Calculated properties

| Formula | Symmetry | Case | Functional | Remark | Result | experiment |
|---|---|---|---|---|---|---|
| cubic TaAgCu2 | Fm-3m, cubic | - | WC | - | density of states within about 0.2 eV of the Fermi energy 0.390 states/eV per atom; mean Fermi speed 4.526 10⁵ m/s | - |
| ZrAg2In4 | P4/mmm | - | HSE | - | E_form -0.2 eV atom⁻¹ | - |
| orthorhombic AgCNS | Pnnm, orthorhombic | (001) plane strained biaxially by -1.5% | DD-RSH-CAM | - | calculated electronic band gap 5.0 eV | AgCNS (C2/c): band gap = 3.4 eV (powder, nanostructure, diffuse reflectance) |
| SrLaZn2Si2 | C2/m | - | GGA-PBEsol | - | cell volume per atom 22 Å³ per atom | - |
| Sr3Al2As3P | C2 | +2.4% uniaxial strain along [100] | r²SCAN | - | total energy per atom referenced to zero strain 3.686 meV/atom; applied uniaxial stress (σ > 0 for tension) 1.822 GPa | - |
| tetragonal Ga5PAs4 | I-4m2, tetragonal | (001) plane strained biaxially by +1.6% | LDA | - | calculated minimum direct band gap 0.244 eV | unstrained GaP0.2As0.8 (alloy, F-43m): band gap = 1.65 eV (300 K, direct, electroreflectance) |
| monoclinic Pd2AgAu | P2/m, monoclinic | - | LDA | - | wavenumber of the lowest-lying optical phonon at the Brillouin zone centre (negative if imaginary) 82.26 cm-1 | - |
| monoclinic BaSrZnAsSb | Pm, monoclinic | - | GGA-PBEsol | doubtful: the gap is so narrow that the bands may be inverted | electron effective mass m* 0.60 m_e | - |
| Au3Cu | I4/mmm | - | r²SCAN | - | density of states within about 0.2 eV of the Fermi energy 0.269 states/eV per atom; mean Fermi speed 11.88 10⁵ m/s | - |
| tetragonal TiSnS4 | I-4, tetragonal | - | GW (G₀W₀@HSE06) | - | calculated electronic band gap 2.6 eV | - |
| orthorhombic Rb2TlAsO4 | Imm2, orthorhombic | - | MACE-MPA-0 (machine-learned potential) | - | cell volume per atom 22 Å³ per atom | - |
| Cs4PdPtH4 | Cmmm | - | r²SCAN+SOC | - | electron effective mass m* 0.70 m_e | - |
| triclinic MnCr2Te4 | P-1, triclinic | - | AM05 | - | density of states within about 0.4 eV of the Fermi energy 0.577 states/eV per atom; largest local magnetic moment (spin contribution) 3.629 μ_B | - |
| orthorhombic MgCd2ZnSe4 | Pmm2, orthorhombic | - | r²SCAN | - | harmonic average of the effective mass of holes over crystal directions 0.332 m_e | - |
| tetragonal Nb4Ir | I4/m, tetragonal | - | GGA-PBEsol | - | calculated electronic band gap 0.0 eV | - |
| tetragonal Mg3Zn2Se5 | I-4m2, tetragonal | - | GGA-PBEsol | - | harmonic average of the effective mass of holes over crystal directions 0.384 m_e; arithmetic mean of the Voigt and Reuss shear moduli 18.58 GPa; VRH-averaged elastic modulus E 50.01 GPa; elastic modulus C11 86.65 GPa; elastic modulus C12 28.36 GPa | - |
| orthorhombic TiRh5 | Cmmm, orthorhombic | - | GGA-PBEsol | - | θD from elastic constants 500.5 K | - |
| tetragonal YZr2NbO8 | I-4, tetragonal | - | r²SCANh | - | calculated minimum direct band gap 5.044 eV | - |
| tetragonal Mg2CuAgSb2 | P-4m2, tetragonal | - | GGA-PBEsol | - | incompressibility 71 GPa | - |
| orthorhombic VGa | Cmcm, orthorhombic | - | LDA | - | density of states within about 0.2 eV of the Fermi energy 0.586 states/eV per atom; mean Fermi speed 2.915 10⁵ m/s | - |
| tetragonal NbTiZnIn | P4mm, tetragonal | - | r²SCAN | - | E_form -0.2 eV atom⁻¹ | - |
| Y2Sc2AlN5 | R3m | +1% uniaxial strain along [1-100] | GW (G₀W₀@r²SCAN) | - | calculated electronic band gap 0.9 eV | - |
| Ti2WAl3 | P2/m | - | r²SCAN+SOC | - | calculated electronic band gap 0.0 eV | - |
| MgVFe4 | F-43m | - | SCAN | doubtful: it includes the strain energy of another functional's geometry | E_form 0.0 eV atom⁻¹ | - |
| CaLaNi2Si4 | Amm2 | +1% biaxial strain in the (100) plane | LDA | - | calculated electronic band gap 0.0 eV | - |
| trigonal V5W4 | P-3m1, trigonal | - | GGA-PBEsol | - | electrical resistivity at 300 K 10 micro-ohm cm | - |
| tetragonal Sn2PbSi | I-42d, tetragonal | -2% strain applied along the [110] axis | MACE-MPA-0 (machine-learned potential) | - | total energy per atom referenced to zero strain 0.922 meV/atom; applied uniaxial stress (σ > 0 for tension) -0.450 GPa | - |
| tetragonal CaNiGe | P4/nmm, tetragonal | - | GGA-PBEsol | - | electrical resistivity at 300 K 30 micro-ohm cm | - |
| tetragonal CHN | - | under 6 GPa pressure | LDA | - | cell volume per atom 8 Å³ per atom | - |
| monoclinic H4SnN2F2 | C2/m, monoclinic | - | r²SCAN+D3(BJ) | - | wavenumber of the lowest-lying optical phonon at the Brillouin zone centre (negative if imaginary) 122.1 cm-1 | - |
| trigonal K6OPo2 | P-3m1, trigonal | - | rev-vdW-DF2 | doubtful: it includes the strain energy of another functional's geometry | E_form -1.0 eV atom⁻¹ | - |
| orthorhombic Y2MnRe3Al4C2 | Fmmm, orthorhombic | at the lattice parameters of Y2MnFe3Al4C2 | GGA-PBEsol | - | net magnetization 0.1 Bohr magnetons per atom | - |